{"compound": "Ga2HfN5Ta", "space_group": "Pmc2_1, no. 26", "method": "r²SCAN", "calculated band-gap energy [eV]": 1.50}
{"compound": "Rb2K4CdP2Te", "space_group": "R-3m", "system": "start: r²SCAN", "method": "GW (G0W0@r2SCAN)", "calculated band-gap energy [eV]": 2.18}
{"compound": "MgInO2", "space_group": "Immm", "method": "r²SCAN", "calculated band-gap energy [eV]": 0.24}
{"compound": "Mg2InRuO6", "space_group": "R3", "method": "r²SCAN", "calculated band-gap energy [eV]": 1.34}
{"compound": "Fr2SrCdAt6", "space_group": "P21/c", "method": "r2SCAN+rVV10", "calculated band-gap energy [eV]": 2.19}
{"compound": "LaGeP2", "space_group": "P-1", "system": "no spin", "method": "r2SCAN+rVV10", "calculated band-gap energy [eV]": 0.00}
{"compound": "B2F3O3Sb", "space_group": "C2, no. 5", "method": "r2SCAN+rVV10", "calculated band-gap energy [eV]": 5.37}
{"compound": "Se5SnZr2", "space_group": "P3m1, no. 156", "method": "HSE06", "calculated band-gap energy [eV]": 0.32}
{"compound": "BaCO3 (barium carbonate)", "space_group": "Cmcm, no. 63", "method": "DD-r2SCANH with spin-orbit coupling", "calculated band-gap energy [eV]": 7.70}
{"compound": "BNa3O8P2", "space_group": "C2/c, no. 15", "method": "an optimally tuned hybrid", "calculated band-gap energy [eV]": 9.60}
{"compound": "CuGe12P3Si16", "space_group": "P1, no. 1", "method": "HSE06", "calculated band-gap energy [eV]": 0.59}
{"compound": "ZnInHfN3", "space_group": "R3m", "method": "r²SCAN", "calculated band-gap energy [eV]": 1.41}
{"compound": "LiO6PaU", "space_group": "C2/c, no. 15", "method": "r²SCAN", "calculated band-gap energy [eV]": 2.43}
{"compound": "S5Te2", "space_group": "P2_12_12_1, no. 19", "method": "r2SCAN+rVV10", "calculated band-gap energy [eV]": 1.57}
{"compound": "Bi3Na2O18Os3Sc2Ti", "space_group": "P3, no. 143", "method": "HSE06", "calculated band-gap energy [eV]": 1.52}
{"compound": "TaSiO4", "space_group": "Pnma", "method": "r²SCAN", "calculated band-gap energy [eV]": 1.25}
{"compound": "hexagonal FeSe", "space_group": "P63/mmc", "method": "HSE06", "calculated band-gap energy [eV]": 0.61}
{"compound": "BrHV", "space_group": "Pmmn, no. 59", "method": "HSE06", "calculated band-gap energy [eV]": 2.04}
{"compound": "AgCuAl2S4", "space_group": "I-4", "method": "r²SCAN", "calculated band-gap energy [eV]": 2.18}
{"compound": "GeNbO5Sb", "space_group": "P1, no. 1", "method": "r2SCAN+rVV10", "calculated band-gap energy [eV]": 0.08}
{"compound": "AsCaK8O24ReSrW4", "space_group": "P1, no. 1", "method": "GW (G0W0@r2SCAN)", "calculated band-gap energy [eV]": 6.08}
{"compound": "cubic K2SiF6", "space_group": "Fm-3m", "experiment": "optical gap = 9.6 eV (powder, 7.3 K, exciton peak in synchrotron VUV luminescence excitation spectrum)", "method": "GW (G0W0@r2SCAN)", "calculated band-gap energy [eV]": 12.97}
{"compound": "LiAl(SO3)2·10H2O", "space_group": "P1, no. 1", "method": "HSE06", "calculated band-gap energy [eV]": 6.29}
{"compound": "Cu3O16P4Pb3", "space_group": "C2/c, no. 15", "method": "HSE06", "calculated band-gap energy [eV]": 3.66}
{"compound": "zavaritskite (bismuth oxide fluoride)", "space_group": "P4/nmm, no. 129", "experiment": "band gap = 3.6 eV (matlockite (PbFCl) type)", "method": "HSE06", "calculated band-gap energy [eV]": 3.83}
{"compound": "Te2Br (ditellurium bromide)", "space_group": "C2/m, no. 12", "experiment": "Te2Br (phase not stated): optical gap = 0.6 eV (powder, diffuse reflectance)", "method": "r2SCAN+rVV10", "calculated band-gap energy [eV]": 0.66}
{"compound": "BaMg2Te3", "space_group": "C2/m, no. 12", "method": "r²SCAN", "calculated band-gap energy [eV]": 1.49}
{"compound": "MgTe (magnesium telluride)", "space_group": "P4/nmm, no. 129", "experiment": "MgTe (F-43m): band gap = 3.6 eV", "method": "HSE06", "calculated band-gap energy [eV]": 2.58}
{"compound": "AuF2Na", "space_group": "R-3m, no. 166", "method": "GW (G0W0@HSE06)", "calculated band-gap energy [eV]": 3.99}
{"compound": "Ba2CaI12Rb6", "space_group": "R-3, no. 148", "method": "HSE06", "calculated band-gap energy [eV]": 4.60}
{"compound": "O6ReU", "space_group": "P4/mmm, no. 123", "method": "r2SCAN+rVV10", "calculated band-gap energy [eV]": 0.00}
{"compound": "BaO4Ti2", "space_group": "P2_1/m, no. 11", "method": "r2SCAN+U", "calculated band-gap energy [eV]": 1.29}